Simulation summary

| Crystal | Symmetry | Functional | G-modulus [GPa] | Young's modulus [GPa] | Poisson ratio (ν) | Mass density [g/cm3] | Hydrostatic bulk modulus [GPa] | Universal elastic anisotropy (A_U) | expt. |
|---|---|---|---|---|---|---|---|---|---|
| Sc4IrPt2 | R-3m | r²SCAN | 57.5 | 150 | 0.30 | 9.42 | 126 | 0.31 | - |
| RhPt2 | P-3m1 | r²SCAN | 93.5 | 249 | 0.33 | 18.3 | 246 | 0.44 | - |
| Ba3In2As4 | C2/c | r2SCAN+rVV10 | 21.6 | 55.2 | 0.28 | 5.42 | 40.8 | 0.69 | - |
| Zr2NiAsP | P63/mmc | r²SCAN | 86.3 | 219 | 0.27 | 6.89 | 157 | 0.28 | - |
| ruarsite (RuAsS) | P21/c | r²SCAN | 115 | 280 | 0.22 | 7.09 | 165 | 0.32 | density = 7.08 g/cm³ (arsenopyrite type, 298 K, X-ray density) |
| RhIrIn4 | P4/mmm | r²SCAN | 49.6 | 130 | 0.31 | 9.82 | 114 | 0.80 | - |
| Mn7Co | Im-3m | r²SCAN | 58.2 | 143 | 0.23 | 6.61 | 89.4 | 2.1 | - |
| KSrScSi2O7 | P21/c | r²SCAN | 53.5 | 136 | 0.27 | 3.59 | 97.2 | 0.52 | - |
| Zn7Al2 | P-31m | r²SCAN | 27.6 | 75.1 | 0.36 | 6.39 | 88.5 | 2.1 | - |
| Y2GaS | R-3m | r²SCAN | 44.9 | 113 | 0.26 | 4.98 | 77.2 | 2.1 | - |
| Cu3Au4In | I4/mmm | r²SCAN | 21.5 | 61.3 | 0.43 | 14.4 | 141 | 6.6 | - |
| NpFe2Si2 | I4/mmm | r²SCAN | 65.3 | 163 | 0.25 | 8.56 | 107 | 0.29 | - |
| Ca6Au5Ge | Cmmm | r²SCAN | 25.5 | 66.3 | 0.30 | 7.63 | 54.9 | 0.01 | - |
| CaLaY2 | P4mm | r²SCAN | 18.9 | 46.5 | 0.23 | 4.01 | 28.7 | 1.4 | - |
| Ba3Al2Bi4 | C2/c | r2SCAN+rVV10 | 13.8 | 36.1 | 0.31 | 6.36 | 31.7 | 2.3 | - |
| CdTe | - | r2SCAN+rVV10 | 13.6 | 36.8 | 0.36 | 5.75 | 42.4 | 1.0 | shear modulus = 14 GPa (polycrystal, 298 K), Young's modulus = 37.3 GPa, Poisson's ratio = 0.4, density = 5.86 g/cm³ (cubic), bulk modulus = 42 GPa (zincblende, powder, high-pressure XRD) |
| MgTa4Pt5 | P4/mmm | r²SCAN | 116 | 296 | 0.28 | 17.9 | 226 | 0.83 | - |
| Mo2FeB2 | Immm | r²SCAN | 186 | 458 | 0.23 | 8.64 | 285 | 0.23 | Mo2FeB2 (P4/mbm): density = 8.441 g/cm³ |
| ScWFe | Imma | r²SCAN | 67.2 | 174 | 0.30 | 9.62 | 139 | 0.21 | - |
| CaCrAl11 | C2/m | r²SCAN | 49.2 | 122 | 0.24 | 2.91 | 78.9 | 0.18 | - |
| La2Cu2Sn | Cmmm | r²SCAN | 22.9 | 61.3 | 0.34 | 7.16 | 63.3 | 0.56 | - |
| Y4GePSe2 | P2/m | r²SCAN | 53.8 | 131 | 0.22 | 5.28 | 78.8 | 0.49 | - |
| CrTi3S8 | R-3m | r2SCAN+rVV10 | 17.2 | 44.9 | 0.31 | 3.23 | 30.1 | 10 | - |
| DyBi | Fm-3m | r2SCAN+rVV10 | 38.8 | 96.3 | 0.24 | 10 | 62.3 | 1.3 | - |
| Ca4YPt5 | P4/mmm | r²SCAN | 34.4 | 90.6 | 0.32 | 9.70 | 81.9 | 0.10 | - |
| LiSrSbS3 | P21/c | r²SCAN | 16.6 | 42.2 | 0.27 | 3.50 | 30.4 | 0.53 | - |
| Tl4O3 | P21/m | r2SCAN+rVV10 | 16.9 | 43.2 | 0.28 | 10.6 | 31.2 | 0.57 | - |
| Fe5Ni7 | C2/m | r²SCAN | 74.5 | 198 | 0.33 | 8.59 | 194 | 0.92 | - |
| CaSc2SiN4 | Cmcm | r²SCAN | 117 | 287 | 0.23 | 3.76 | 174 | 0.34 | - |
| MnRh4In3 | P4/mmm | r²SCAN | 79.3 | 206 | 0.30 | 10.6 | 173 | 0.34 | - |
| La2NiPdP2 | P-6m2 | r²SCAN | 47.8 | 126 | 0.31 | 6.91 | 110 | 0.06 | - |
| V6Ga2P | P-62m | r²SCAN | 83.0 | 200 | 0.20 | 6.36 | 108 | 0.19 | - |